crystal; space group; case; functional; remark; result; observed
Pt₂NaS₃; R3̄m; -; DFT (LDA); -; calculated band gap 0.96 eV; -
Nb₅C₂N₃; R3̄m; -; SevenNet-l3i5 (machine-learned potential); without LO-TO splitting; top optical phonon 615 cm⁻¹; -
TaPb₂LaO₆; C2/m; -2.4% (001) biaxial strain; DFT-PBE; -; mean electron mass 0.37 electron masses; -
As₂Te₂S; R3m; -; MACE-MPA-0+D3(BJ) (machine-learned potential); -; energy of formation -0.04 eV per atom; -
Zn₈Se₇Te; R3m; uniaxial [0001] strain of +1.5%; Stillinger-Weber (force field); -; volume 23.8 Å³ per atom; -
CdZn3S2Se2; Cmm2; +2.4% biaxial strain in the (100) plane, other dimensions held; PBEsol+D3; -; mean electron mass 0.12 electron masses; -
orthorhombic ZnSiN2; Pna21; +1% biaxial strain in the (001) plane; DFT-r2SCAN; -; "lattice constant a 5.289 Å; lattice constant b 6.320 Å; lattice constant c 5.003 Å; density 4.824 g/cm³; mean distance to the nearest neighbour 1.822 Å; shortest distance from Si to its first shell of neighbours 1.741 Å"; ZnSiN2 (Pna21): a = 5.246, b = 6.28, c = 5.022 Å (powder XRD, on the paper's own axes)
silver indium sulfide; R3m; -; HSE06@PBE; -; calculated band gap 1.41 eV; AgInS2 (tetragonal chalcopyrite, I-42d): band gap 1.87 eV
germanium selenide; -; two-dimensional structure; DFT (LDA); -; electron affinity 3.61 eV; -
InAlAsBi; Pm; -; DFT-PBE; -; "density 5.679 g/cm³; mean distance to the nearest neighbour 2.635 Å; lattice constant a 6.309 Å; lattice constant b 4.435 Å; lattice constant c 8.898 Å; β of the conventional cell 90.10 °"; -
In5As3Sb2; C2; -; DFT-PBE; -; "density 5.369 g/cm³; mean distance to the nearest neighbour 2.721 Å; lattice constant a 14.21 Å; lattice constant b 6.372 Å; lattice constant c 10.05 Å; β of the conventional cell 134.9 °"; -
Si₂CGe; I4̄2d; -; GW (G₀W₀@PBE); -; calculated smallest direct gap 1.044 eV; -